{"formula": "K2BH4", "sg": "P2_1/m", "xc": "DFT-r2SCAN", "volume [Å³ per atom]": 21}
{"formula": "V3CAs", "sg": "Cmcm", "xc": "DFT-r2SCAN", "volume [Å³ per atom]": 12, "observed": "volume = 12.21 Å³/atom (diffraction)"}
{"formula": "SnCd2SiP4", "sg": "I-4", "xc": "r²SCAN+rVV10", "volume [Å³ per atom]": 23}
{"formula": "CrCa2O4", "sg": "Pna2_1", "xc": "r²SCAN+U", "volume [Å³ per atom]": 13}
{"formula": "GaBaH5", "sg": "Pmn2_1", "xc": "DFT-r2SCAN", "volume [Å³ per atom]": 14}
{"formula": "rock-salt ZrN", "sg": "Fm-3m", "xc": "DFT-PBEsol", "volume [Å³ per atom]": 12, "observed": "volume = 11.99 Å³/atom (diffraction)"}
{"formula": "augelite (Al2PO7H3)", "xc": "DFT-r2SCAN", "volume [Å³ per atom]": 10}
{"formula": "CaIr2Si2", "sg": "I4/mmm", "case": "no spin", "xc": "DFT-r2SCAN", "volume [Å³ per atom]": 17}
{"formula": "1T-ZrS2", "sg": "P-3m1", "xc": "DFT-r2SCAN", "volume [Å³ per atom]": 24}
{"formula": "Ti6SiN4", "sg": "Cmcm", "xc": "DFT-r2SCAN", "volume [Å³ per atom]": 11}
{"formula": "CrSr3S5", "sg": "P6_3/mcm", "xc": "DFT-r2SCAN", "volume [Å³ per atom]": 22}
{"formula": "AlDy7S5", "sg": "Cmcm", "xc": "DFT-r2SCAN", "volume [Å³ per atom]": 23}
{"formula": "FeMn2V8", "sg": "C2/m", "xc": "DFT-r2SCAN", "volume [Å³ per atom]": 13}
{"formula": "SnHg2SiP4", "sg": "I-4", "xc": "DFT-r2SCAN", "volume [Å³ per atom]": 23}
{"formula": "Rb2SnCl6", "sg": "Fm-3m", "xc": "r²SCAN+rVV10", "volume [Å³ per atom]": 28, "observed": "volume = 28.94 Å³/atom (diffraction)"}
{"formula": "YB2C2", "sg": "P4/mbm", "xc": "DFT-r2SCAN", "volume [Å³ per atom]": 10}
{"formula": "calcium copper titanate (CaCu3Ti4O12)", "sg": "Im-3", "xc": "DFT-r2SCAN", "volume [Å³ per atom]": 10, "observed": "volume = 10.09 Å³/atom (diffraction)"}
{"formula": "Ti11Ba2O24", "sg": "P1", "xc": "r²SCAN+U", "volume [Å³ per atom]": 12}
{"formula": "Co2Lu2Cl", "sg": "P6_3/mmc", "xc": "DFT-PBEsol", "volume [Å³ per atom]": 19}
{"formula": "SrV2O10P2", "sg": "Fdd2", "xc": "r²SCAN+U", "volume [Å³ per atom]": 12, "observed": "volume = 11.50 Å³/atom (293 K, diffraction)"}
{"formula": "Bi2Sr4O", "sg": "I4/mmm", "xc": "r²SCAN+rVV10", "volume [Å³ per atom]": 31}
{"formula": "Ge3As2Se6", "sg": "R-3m", "xc": "r²SCAN+rVV10", "volume [Å³ per atom]": 22}
{"formula": "Sc3Ir4Zn", "sg": "Im-3m", "xc": "DFT-r2SCAN", "volume [Å³ per atom]": 16}
{"formula": "Cs2CoSiO4", "sg": "Cmc21", "xc": "r²SCAN+U", "volume [Å³ per atom]": 19, "observed": "volume = 18.46 Å³/atom (diffraction)"}